Computed values

* ZnSb2F12 [R-3]: HSE06 computed minimum direct energy gap 6.59 eV
* CdAl2Te4 [P-42m]: HSE06+D3 computed minimum direct energy gap 2.36 eV, density ρ 5.23 g/cc, formation energy ΔEcp relative to the most competing phases 19 meV/atom; vs experiment: CdAl2Te4 (tetragonal): density = 5.1 g/cm³
* K2Cd2O3 [P21/c]: HSE06 computed minimum direct energy gap 1.93 eV
* wurtzite Ge0.5Si0.5 [P6_3mc]: HSE06 computed minimum direct energy gap 1.10 eV
* LiNbO3-type PbZnO3: HSE06 computed minimum direct energy gap 1.20 eV
* zinkosite (ZnSO4): r2SCAN computed minimum direct energy gap 4.87 eV
* GaZrSbO6 [P312]: HSE06 computed minimum direct energy gap 5.33 eV
* PbFCl-type BiOBr: HSE06 computed minimum direct energy gap 3.34 eV; vs experiment: smallest direct gap = 3.0 eV (293 K, optical absorption)
* Cu3I2Cl [P-3m1]: HSE06 computed minimum direct energy gap 2.36 eV
* Bi2MnO6 [P312]: r²SCAN+U computed minimum direct energy gap 1.59 eV
* half-Heusler LuNiBi [F-43m]: HSE06 computed minimum direct energy gap 0.87 eV
* Rb4In2O3 [C2/m]: HSE06 computed minimum direct energy gap 1.12 eV
* NaLuSnO4 [Pnma]: HSE06 computed minimum direct energy gap 3.64 eV
* alpha-cristobalite SiO2 [P4_12_12]: HSE06 computed minimum direct energy gap 7.63 eV; vs experiment: SiO2 (P42/mnm): optical gap = 8.75 eV (single crystal, 290 K, optical absorption threshold)
* NaBaBi [P-62m]: HSE06 computed minimum direct energy gap 0.90 eV
* Sr2MgH6 [P-3m1]: r2SCAN computed minimum direct energy gap 3.73 eV
* lanarkite (Pb2O(SO4)): HSE06 computed minimum direct energy gap 4.50 eV
* SrZn2Si2O7 [Cmcm]: r2SCAN computed minimum direct energy gap 4.11 eV
* Cs2CdS2 [Ibam]: HSE06 computed minimum direct energy gap 3.44 eV
* Cd4SiTe6 [Cc]: HSE06 computed minimum direct energy gap 1.11 eV
* InGaS3 [Cc]: HSE06 computed minimum direct energy gap 3.04 eV; vs experiment: InGaS3 (P61): band gap = 2.73 eV (imaging spectroscopic ellipsometry)
* HfSiO4 [I41/amd]: HSE06 computed minimum direct energy gap 7.63 eV
* Cs2Cu(SH)S [P2_1/m]: HSE06 computed minimum direct energy gap 2.53 eV
* Y2S3 [R-3c]: HSE06 computed minimum direct energy gap 3.70 eV; vs experiment: Y2S3 (monoclinic, P21/m): band gap = 2.58 eV
* MgBr2 [P-3m1]: r²SCAN+rVV10 computed minimum direct energy gap 5.12 eV; vs experiment: band gap = 8.2 eV
* BaAsO2I [Cmcm]: HSE06 computed minimum direct energy gap 3.93 eV
* Pb2LaF7 [P1]: r2SCAN computed minimum direct energy gap 5.16 eV
* Ba2ThO4 [Pbam]: PBEsol computed minimum direct energy gap 3.29 eV
* Ca2ScP2I [P-3m1]: r2SCAN computed minimum direct energy gap 1.73 eV
* ScNbN2Br2 [P2/c]: HSE06 computed minimum direct energy gap 2.47 eV
* RbKSi2H6 [Pm]: PBE computed minimum direct energy gap 2.32 eV
* GeO [Pnma]: HSE06 computed minimum direct energy gap 2.42 eV